DFT results

[PET-OMAD-S+D3(BJ) (machine-learned potential)] ScSbSeTe2 in P21/m, #11: formation energy from the elements = -0.8 eV/atom
[DFT (PBEsol)] Tl2Ba2CuO6 in I4/mmm, -1% uniaxial strain along [001] (remark: doubtful): average transverse strain = 0.382 %
[DFT (LDA)] RuCo2NiSi8 in Cm, #8, [001], [010] shear strain component = +6.75%: density of states within about 0.4 eV of the Fermi energy = 0.358 states/eV per atom
[GLLB-SC] matlockite-type SrFCl in P4/nmm, #129 (remark: doubtful): harmonic mean of the directional hole effective masses = 1.965 mₑ
[DFT (LDA)] TaNbRu6 in P4/mmm, +1.6% biaxial strain in the (001) plane, other dimensions held: average nearest-neighbor distance ⟨dNN⟩ = 2.724 Å, shortest Nb nearest-neighbour distance = 2.725 Å, d_max from Nb to its first coordination shell = 2.746 Å
[DFT (PBE)] fct PtFe (remark: not the ground state): density of states within about 0.4 eV of the Fermi energy = 0.978 states/eV per atom, largest single-site spin moment (m_max) = 2.992 μB [observed: ordered moment 2.8 μB (for Fe, by neutron diffraction, on a bulk sample)]
[DFT (r2SCAN)] vacancy-ordered double perovskite Rb2WCl6, biaxial ε∥ = -2%, (111) plane: density of states within about 0.2 eV of the Fermi energy = 1.135 states/eV per atom
[DFT (PBEsol)] CdNi2O4 in I41/a, #88: computed energy band gap = 0.0 eV
[DFT (PBE)] wurtzite BP (remark: without LO-TO splitting): maximum zone-center phonon frequency (no LO-TO splitting) = 797 cm⁻¹ [observed: BP (zinc blende, F-43m): highest zone-centre phonon 794 cm⁻¹ (300 K, Raman scattering)]
[optB88-vdW] Pd3Nb2S8 in Pbam, #55, lattice parameters set to Pd3Nb2Se8 values (remark: doubtful: a control may not isolate what it is meant to, or may not be quite as described): CBM effective mass = 0.84 mₑ
[PET-OMat-S (machine-learned potential)] rhombohedral Bi in R-3m: volume = 37 Å3/atom [observed: volume 35.38 Å³/atom (diffraction)]
[DFT (PBE)] tetragonal perovskite BaTiO3, biaxial ε∥ = +1%, (001) plane: E_strain = 1.879 meV atom⁻¹, ⟨σ∥⟩ (tension positive) = 2.273 GPa